trigonal BaTa₂O₆ (P3̄1m), +1.6% biaxial strain in the (0001) plane by r2SCAN → atomic volume 16 A^3/atom
rhombohedral LaBi₄AgS₈ (R3m) by WC → computed E_gap 1.4 eV
α-Ta, -1% biaxial strain in the (111) plane by r2SCAN → intrinsic resistivity at 300 K 14 μΩ cm; vs experiment: unstrained Ta (Im-3m): resistivity 12.45 μΩ cm (293 K)
orthorhombic KTlSeS (Ima2) by MS-PBEl → computed lowest direct band-gap energy E_dir 1.697 eV
Ba3SrCa4Sn4 (Pm) by WC (remark: doubtful: it includes the strain energy of another functional's geometry) → ΔH_f -0.7 eV per atom
hexagonal PF₅ (P6₃/mmc), at 0.5 GPa by HSE06+D3 → computed E_gap 10.1 eV
Mg2CdZn2O5 (R3m) by PBEsol (remark: without LO-TO splitting) → highest phonon wavenumber at q = 0 (without LO–TO splitting) 622 cm-1
InGa5AlAs7 (R3m) by PET-OMat-S (machine-learned potential) → lowest zone-center optical phonon frequency (negative if imaginary) 30.90 cm-1, average lattice thermal conductivity at 300 K 15.65 W m-1 K-1, κ_ph(300 K) perpendicular to the c axis 17.98 W m-1 K-1, lattice thermal conductivity κ_L along c at 300 K 10.99 W m-1 K-1, average lattice thermal conductivity of the isotopically pure crystal at 300 K 15.82 W m-1 K-1
CuAu-ordered GaAlAs2 (P-4m2), at 8 GPa by r2SCAN (remark: doubtful: two programs disagree under PBEsol) → lattice thermal conductivity κ_L along c at 300 K 47.51 W m-1 K-1; vs experiment: Al0.5Ga0.5As (alloy, F-43m) at ambient pressure: thermal conductivity 11 W/(m K) (alloy)
Cd2HgS2Te (I-4m2) by r2SCAN → lowest zone-center optical phonon frequency (negative if imaginary) 33.85 cm-1
NaGaS2 (P-3m1) by PBEsol → θ_D from the mean sound velocity 373.5 K
tetragonal CaHfPt₂ (P4/mmm), on the lattice of CaHfNi2 by r2SCAN → density of states within about 0.2 eV of the Fermi energy 0.448 states/eV per atom, mean carrier speed at the Fermi energy 6.963 10⁵ m/s, ħω_p (directional average) 6.139 eV, in-plane Drude plasma frequency 6.259 eV, c-axis Drude plasma frequency 5.891 eV, direction-averaged ρλ 10.41 10⁻¹⁶ Ω m²
rhombohedral SrCaZrPbO₆ (R3), +0.8% uniaxial strain along [1-100] by r2SCAN → lowest zone-center optical phonon frequency (negative if imaginary) 102.7 cm-1, average ε_∞ 4.557, long-wavelength index of refraction (isotropic average) 2.135
tetragonal Mg₂SiO₄ (I4̄2d) by rigid-ion Morse (force field) → atomic volume 12 A^3/atom; vs experiment: Mg2SiO4 (Pnma): volume 10.37 Å³/atom (295 K, diffraction)
TaVGa2 (Amm2), +1.6% biaxial strain in the (001) plane by r2SCAN+SOC → atomic volume 16 A^3/atom
baddeleyite-type TaNO, +1% biaxial strain in the (001) plane by r2SCAN → static ε_r 26
monoclinic BeSn₂ZnTe₄ (C2/m) by PET-MAD-S 1.6 (machine-learned potential) → ΔH_f -0.2 eV per atom
Au2AgZn (P4/mmm), at 6 GPa by BLYP (remark: doubtful: the pseudopotential, basis or grid may have caused an error; without LO-TO splitting) → highest phonon wavenumber at q = 0 (without LO–TO splitting) 168 cm-1
tetragonal Sr₂Ag₂SiGe (P4mm) by PBEsol → computed E_gap 0.0 eV
hexagonal RbAgS (P6̄m2) by r2SCAN → unit cell dimension a 4.373 angstrom, c-axis lattice parameter 4.912 angstrom, volumetric mass density 4.601 g cm⁻³, average nearest-neighbor distance 2.857 angstrom
gamma''-NbNi₃ (I4/mmm), +2% uniaxial strain along [001], other dimensions held by r2SCAN → lowest zone-center optical phonon frequency (negative if imaginary) 168.4 cm-1
rhombohedral Bi₃AsTe₆ (R3m) by MACE-MPA-0+D3(BJ) (machine-learned potential) → bulk modulus B 42 GPa
Li3Au3H4F2 (Cm) by r2SCAN+D3(BJ) (remark: doubtful: it includes the strain energy of another functional's geometry) → ΔH_mix relative to LiAuH₂ (R3̄m) and LiAuF₂ (R3̄m) -55.94 meV/atom
tetragonal AgCuIn (I4mm), -3% biaxial strain in the (100) plane by PBEsol → computed E_gap 0.0 eV